Crystal & Symmetry & Case & experiment & Theory & Remark & Result \\
\hline
rutile-type SiO$_2$ & - & at 3 GPa & SiO2 (rutile (stishovite), P42/mnm) at ambient pressure: highest zone-centre phonon = 967 cm⁻¹ (Raman scattering) & DFT-PBE & without LO-TO splitting & highest phonon wavenumber at q = 0 (without LO–TO splitting) 919 cm⁻¹ \\
Ba$_2$SrTi$_3$O$_9$ & Cmmm, no. 65 & +1% biaxial strain in the (001) plane & - & DFT-PBEsol & - & unit-cell edge length a 5.638 Å; cell length b 16.89 Å; lattice constant c 3.918 Å; crystal density 5.786 g/cm3; average distance from each atom to its closest neighbor 2.136 Å; shortest Sr nearest-neighbour distance 2.763 Å \\
Co2OTe & P3m1 & - & - & DFT-PBE & - & density of states within about 0.2 eV of the Fermi energy 0.656 states/eV per atom; mean Fermi velocity ⟨v$_F$⟩ 1.968 10⁵ m/s; DOS spin polarization near E$_F$ -28.35 %; maximum local spin moment 1.953 μ_B \\
ZnC$_2$Se$_2$ & Pc, no. 7 & - & - & PET-OMAD-S (machine-learned potential) & without LO-TO splitting & highest phonon wavenumber at q = 0 (without LO–TO splitting) 963 cm⁻¹ \\
KLaHf$_2$O$_6$ & Pmm2, no. 25 & - & - & DFT-r2SCAN & - & unit-cell edge length a 4.091 Å; cell length b 8.268 Å; lattice constant c 4.108 Å; crystal density 7.540 g/cm3; average distance from each atom to its closest neighbor 2.187 Å \\
Na$_3$TaSb$_2$O$_9$ & P$\bar{3}$m1, no. 164 & - & - & DFT-PBE & doubtful: it includes the strain energy of another functional's geometry & enthalpy of formation -1.85 eV/atom \\
TiSi5C6 & P3m1 & - & - & HSE03 & - & calculated E$_g$ 1.44 eV \\
CoPt & P$\bar{6}$m2, no. 187 & on the lattice of CoCu & unstrained CoPt (CuAu type, P4/mmm): saturation moment per atom = 1 μB (0 K, ordered state) & WC & - & net spin moment 1.00 μB per atom \\